Q: What does PBEsol give for InSc3O6 in R-3 (remark: doubtful)?
A: The reciprocal of the direction-averaged inverse hole effective mass is 1.532 m₀.

Experimentally, MoSe2 (P63/mmc) has a formation enthalpy of -234.2 kJ/mol, or -0.8091 eV/atom (powder, 298.15 K, fluorine-combustion calorimetry).
Q: What does r2SCAN give for MoSe₂ in Pa3̄?
A: The ΔHf is -0.35 eV/atom.